Calculated properties

compound & space group & system & functional & calculated minimum direct energy gap [eV] & measured \\
\hline
SnPb₂SiO₈ & C2/m & - & M05-2X & 4.921 & - \\
SrHfO₃ & R3̄ & - & LDA & 4.525 & SrHfO3 (Pnma): band gap 6.1 eV (film, spectroscopic ellipsometry) \\
ordered ZnS₀.₅Se₀.₅ & I4̄2d & +0.5% (110) biaxial strain & DD-RSH-CAM & 3.304 & - \\
AuGaSe₂ & R3̄m & constrained to the AuAlSe₂ lattice & HSE06 & 1.298 & - \\